DFT results

cesium palladium antimonide (Cs₂PdSb₂) in Cmcm by PBE → volume 41.2 Å3/atom
TiAs₂S₅ in C2 by vdW-DF-cx → volume 20.9 Å3/atom
(SBrF₂)(BF₄) in P2₁/m by r²SCAN+D4 → volume 15.4 Å3/atom
TiFe2Ge2 in I4/mmm by r2SCAN → volume 14.5 Å3/atom
MgGeO2(OH)2 in Pm by r²SCAN+rVV10 → volume 7.8 Å3/atom
V2MnB2 in P4/mbm by r2SCAN → volume 9.2 Å3/atom
CdPt3O6 in Cmmm by r2SCAN → volume 11.8 Å3/atom
boron subarsenide in R3̄m by r2SCAN → volume 9.2 Å3/atom
ilmenite-type magnesium metastannate by r2SCAN → volume 11.3 Å3/atom
magnesium palladium oxide (Mg₃Pd₅O₁₂) in Immm by r2SCAN → volume 10.9 Å3/atom
dysprosium manganese oxide (DyMn₄O₈) in Cm by r2SCAN → volume 11.2 Å3/atom
sodium hexafluorophosphate in R3̄ by r2SCAN → volume 12.6 Å3/atom; vs observed: NaPF6 (Fm-3m): volume 13.79 Å³/atom (diffraction)
BiCdSe₂Br in C2/m by r²SCAN+rVV10 → volume 27.2 Å3/atom; vs observed: BiCdSe2Br (Pnma): volume 27.14 Å³/atom (293 K, diffraction)
V₂OBr₂ in I4/mmm by r²SCAN+rVV10 → volume 19.6 Å3/atom
ordered HgBr₀.₅Cl₀.₅ in I4mm by r²SCAN+rVV10 → volume 28.4 Å3/atom
yttrium(III) telluride in Immm by r2SCAN → volume 32.0 Å3/atom